Simulation summary

[r²SCAN+rVV10] InGaSeS (P-6m2): total magnetic moment per atom = 0.00 μB/atom
[r²SCAN, of the electrons alone, at long wavelengths] CaPbCu₂Te₃ (Pnma, orthorhombic): linear birefringence = 0.384, n = 3.465
[DFT (PBEsol)] Ti₂TaGe (P4/mmm, tetragonal): logarithmically averaged phonon energy ħω_log = 17.5 meV, London penetration depth λL in the clean limit = 60 nm, clean-limit coherence length = 372 nm, relative width of the superconducting gap distribution on the Fermi surface = 106 %, λ⟨ω²⟩ = 227 meV², thermodynamic critical field Hc at 0 K = 11 mT
[DFT (PBEsol)] PbBeGeO4 (Cc): cell volume per atom = 13.1 Å^3/atom
[r²SCAN with independent particles and G0W0's gap, at 589 nm] orthorhombic CaTiO3 (Pnma), gap: G0W0, wavelength: 589, thickness: 500: refractive index n at 589 nm (below the direct band gap) = 2.27, birefringence Δn at 589 nm for a photon energy below the direct gap = 0.005
[hybrid DFT (HSE06)] calcium indate (CaIn₂O₄) (Fd3̄m, cubic): calculated bandgap = 3.58 eV [experiment: CaIn2O4 (orthorhombic, Pnma): band gap 3.88 eV (powder, diffuse reflectance)]
[DFT (r2SCAN)] PdAg3 (I4/mmm): density ρ = 10.77 g cm⁻³, energy relative to competing phases = -6 meV atom⁻¹, cohesive energy (E_coh) = 3.25 eV/atom, DOS at the Fermi level = 0.27 per eV per atom
[DFT (r2SCAN)] Nb₄MoTe₄ (I4/m, tetragonal): cell volume per atom = 23.9 Å^3/atom
[DFT (r2SCAN)] CsRbYF₅ (C222₁, orthorhombic): cell volume per atom = 19.9 Å^3/atom
[DFT (r2SCAN)] Na2HgO2 (I4/mmm): cell volume per atom = 15.2 Å^3/atom [experiment: volume 15.49 Å³/atom (diffraction)]
[DFT (r2SCAN)] Be₇NbO₉F (C2, monoclinic): total magnetic moment per atom = 0.00 μB/atom
[DFT (r2SCAN)] LiSiC2 (P-3m1): density ρ = 1.62 g cm⁻³, energy relative to competing phases = 428 meV atom⁻¹, cohesive energy (E_coh) = 5.14 eV/atom
[r²SCAN+rVV10] TlTe₂ (P3̄m1, trigonal): total solar absorptance of a smooth, flat surface = 14 %, plasmonic quality factor −ε1/ε2 at 532 nm = 3.95, R(532 nm) = 90 %, luminous transmittance in daylight (10 nm film) = 29 %
[DFT (r2SCAN)] Cs3PdH3 (P4/mmm): total magnetic moment per atom = 0.00 μB/atom
[DFT (r2SCAN)] MgZnGe (F4̄3m, cubic): formation energy from the elements = -0.09 eV/atom
[PBEsol, harmonic] TiNiB (Cmcm, orthorhombic): minimum PBEsol ω_opt at Γ (< 0 if imaginary) = 193 cm⁻¹, highest Γ-point phonon frequency without LO-TO splitting (PBEsol) = 851 cm⁻¹, minimum phonon wavenumber over wave vectors that double the unit cell (DFT-PBEsol, negative when imaginary) = 78 cm⁻¹, GGA-PBEsol frequency of the leading phonon instability (negative, 0 if absent) = 0 cm⁻¹, highest phonon frequency calculated with PBEsol = 863 cm⁻¹, mean vibrational frequency calculated with the PBEsol functional = 356 cm⁻¹
[DFT (r2SCAN)] half-Heusler YAuSn (F4̄3m, cubic): cell volume per atom = 25.0 Å^3/atom [experiment: YAuSn (P63mc): volume 22.87 Å³/atom (diffraction)]
[anisotropic Eliashberg theory in PBEsol] ThPd5 (Cmmm): superconducting transition temperature from anisotropic Eliashberg theory = 0.0 K
[DFT (PBEsol)] Ta2ReTc (Fm-3m): resistivity of a square wire of width 8 nm at 300 K, including spin-orbit coupling = 23.2 μΩ-cm
[r²SCAN+rVV10] HgSn2S5 (P21/m): cell volume per atom = 22.7 Å^3/atom
[r²SCAN+rVV10] P₃H₁₂IBr₂ (R3̄c, rhombohedral): density ρ = 2.17 g cm⁻³, cohesive energy (E_coh) = 2.53 eV/atom
[r²SCAN+rVV10] SiB₃N₃H₄ (C2, monoclinic): cell volume per atom = 10.9 Å^3/atom
[r²SCAN+rVV10, from the Fermi surface] In₁₀Pb₃Te₃ (I4/mmm, tetragonal): directionally averaged Drude plasma energy = 4.97 eV
[DFT (r2SCAN)] AlVBPO₈ (P2, monoclinic): density ρ = 2.49 g cm⁻³, energy relative to competing phases = 55 meV atom⁻¹, cohesive energy (E_coh) = 6.01 eV/atom